DFT results

MACE-MPA-0 (machine-learned potential) predicts that Hf2ZrSnO8 [Pmm2] has a min. optical phonon freq. at Γ (imag. as negative) of -43.35 cm⁻¹.

rigid-ion Morse (force field) gives TiSi3O8 [C2/m] (+2.25% biaxial strain in the (010) plane) an atomic volume of 9.1 A^3/atom.

PET-OMat-S+D3(BJ) (machine-learned potential) predicts that Cd3ZnS3Se [R3m] (+1.6% biaxial strain in the (10-10) plane) has a strain energy of 3.386 meV/atom and a direction-averaged in-plane stress σip (positive for tension) of 1.360 GPa.

PBEsol predicts that ScTaC2 (scandium tantalum carbide) [P4/mmm] has a density of 9.193 g cm⁻³ and a mean nearest-neighbour (NN) spacing of 2.229 angstrom.

vdW-DF-cx gives PdFeCoNi intermetallic [Pmm2] a magnetization M of 1.34 μB/atom. In experiments on PdFeCoNi (alloy, Fm-3m), the saturation moment per atom is 1.453 μB (50 K, isothermal magnetization).

PBEsol predicts that Ba2ZrTiO6 (barium zirconium titanium oxide) [Fm-3m] has an atomic volume of 13.6 A^3/atom.

MACE-MPA-0 (machine-learned potential) predicts that KAlRu2O6 (potassium aluminum ruthenium oxide) [Imm2] has an atomic volume of 11.1 A^3/atom.

HSE06@PBE predicts that BaAl2B2O7 [R32] (+3% biaxial strain in the (0001) plane, other dimensions held) has a calculated VBM–CBM gap of 6.23 eV. Experiment gives unstrained BaAl2B2O7 (R32) an optical gap of 6.19 eV.